r2SCAN+D3 predicts that BaLa2In2S7 (#55) has a V/N of 24.4 Å³ per atom.

PBE+D3 predicts that InGaO3 II has a V/N of 11.8 Å³ per atom. As measured, it has a volume of 11.42 Å³/atom (diffraction).

PBE0 predicts that L21 Pd2ZrIn has a V/N of 17.8 Å³ per atom.

revPBE predicts that Ba3Er2P4S16 (Pbcn) has a V/N of 27.1 Å³ per atom. Experiment gives Ba3Er2P4S16 (Pbcn) a volume of 24.56 Å³/atom (293 K, diffraction).

rVV10 gives fluorite-type LuH2 (Fm-3m) a V/N of 10.7 Å³ per atom. Experimentally, LuH2 (Fm-3m) has a volume of 10.62 Å³/atom (diffraction).

r2SCAN+rVV10 predicts that La2O2Te (I4/mmm) has a V/N of 22.1 Å³ per atom. Experimentally, it has a volume of 22.13 Å³/atom (diffraction).

MS2 gives Zr2InC MAX phase (#194) a V/N of 18.2 Å³ per atom.

OFR2 gives 211 MAX phase Ti2AlC a V/N of 13.7 Å³ per atom.

revTPSS predicts that α-MoO3 (remark: it relaxed far from the starting structure) has a V/N of 16.1 Å³ per atom. Measurements on it find a volume of 12.69 Å³/atom (diffraction).

HSEsol gives Bi2O2Se (I4/mmm) a V/N of 17.9 Å³ per atom. In the lab, it shows a volume of 18.49 Å³/atom (diffraction).

revTPSS gives tetragonal LaC2 (I4/mmm) a V/N of 16.9 Å³ per atom. Experimentally, it has a volume of 16.95 Å³/atom (diffraction).

BLYP predicts that PdSn2 (I41/acd) has a V/N of 24.3 Å³ per atom. Measurements on it find a volume of 21.37 Å³/atom (diffraction).

RPBE gives cubic TaN a V/N of 10.9 Å³ per atom. Experimentally, TaN (P6/mmm) has a volume of 11.28 Å³/atom (diffraction).

rVV10 gives CsYHgSe3 (Cmcm) a V/N of 31.9 Å³ per atom. In experiments on CsYHgSe3 (Cmcm), the volume is 30.65 Å³/atom (153 K, diffraction).

optB88-vdW gives ScCu2 (#139) a V/N of 15.1 Å³ per atom.

PET-MAD (a learned potential that was trained on r2SCAN), at its own relaxed structure and not DFT's gives ZnSe a V/N of 22.7 Å³ per atom. As measured, ZnSe (F-43m) has a volume of 22.76 Å³/atom (diffraction).

DFT (PBEsol) predicts that tetragonal SrC2 (#139) has a V/N of 18.4 Å³ per atom. Measurements on it find a volume of 19.09 Å³/atom (diffraction).

revPBE gives hcp Tb (P63/mmc) a V/N of 33.6 Å³ per atom. Experimentally, it has a volume of 32.13 Å³/atom (diffraction).

DFT (PBE) predicts that alamosite (PbSiO3) has a V/N of 15.8 Å³ per atom. Experiment gives PbSiO3 (P2/c) a volume of 14.79 Å³/atom (diffraction).

r2SCANh predicts that AlB2-type NbB2 has a V/N of 9.2 Å³ per atom.

r2SCAN meta-GGA predicts that dhcp La (#194) has a V/N of 37.4 Å³ per atom. Experimentally, it has a volume of 37.42 Å³/atom (diffraction).

B3LYP predicts that K2Ce(PO4)2 (#141) has a V/N of 16.3 Å³ per atom. When K2Ce(PO4)2 (I41/amd) is measured, the volume is 15.86 Å³/atom (diffraction).

HSE06 hybrid DFT gives Re3B (#63) a V/N of 12.2 Å³ per atom. Experiment gives it a volume of 12.21 Å³/atom (diffraction).

BLYP gives La3Ni (Pnma) a V/N of 32.6 Å³ per atom.

AM05 predicts that LiOH (#129) has a V/N of 9.7 Å³ per atom. Measurements on it find a volume of 9.08 Å³/atom (diffraction).

r2SCAN+rVV10 gives La2O2(SO4) (C2/c) a V/N of 13.6 Å³ per atom.

PBE0 gives hcp Co (P63/mmc) a V/N of 12.7 Å³ per atom. In experiments on it, the volume is 11.08 Å³/atom (diffraction).

DFT-LDA predicts that Rb2In2(Te4O10)(TeO3)2 (#2) has a V/N of 16.4 Å³ per atom. As measured, it has a volume of 17.27 Å³/atom (298 K, diffraction).

HSE06 hybrid DFT predicts that karrooite (MgTi2O5) (#63) has a V/N of 11.3 Å³ per atom. As measured, it has a volume of 11.37 Å³/atom (diffraction).

r2SCAN-L predicts that Ti5Ge3 (#193) has a V/N of 16.0 Å³ per atom. In experiments on Ti5Ge3 (P63/mcm), the volume is 16.06 Å³/atom (diffraction).

vdW-DF3-opt2 gives BaSO4 (#62) a V/N of 14.3 Å³ per atom. In experiments on it, the volume is 14.45 Å³/atom (diffraction).

SCAN predicts that Ba2YInSe5 (#36) has a V/N of 30.2 Å³ per atom. Experiment gives Ba2YInSe5 (Cmc21) a volume of 29.37 Å³/atom (153 K, diffraction).